rSCAN gives lithium gallium diselenide (space group P4̄m2) a calculated lowest direct bandgap of 1.741 eV. In the lab, LiGaSe2 (Pna21) shows a band gap of 3.13 eV (295 K, optical transmittance).
HSE06 predicts that HfCuTlSe₃ (space group Cmcm) has a calculated lowest direct bandgap of 1.176 eV.
HSE06 gives ZnMg₄O₅ (space group I4/mmm) (+2.4% (001) biaxial strain, out-of-plane dimension fixed) a calculated lowest direct bandgap of 5.086 eV.
HSE06+D3(BJ) gives Ti₃S₅Se (space group R3) (same cell size and shape as Hf₃S₅Se) a calculated lowest direct bandgap of 0.967 eV.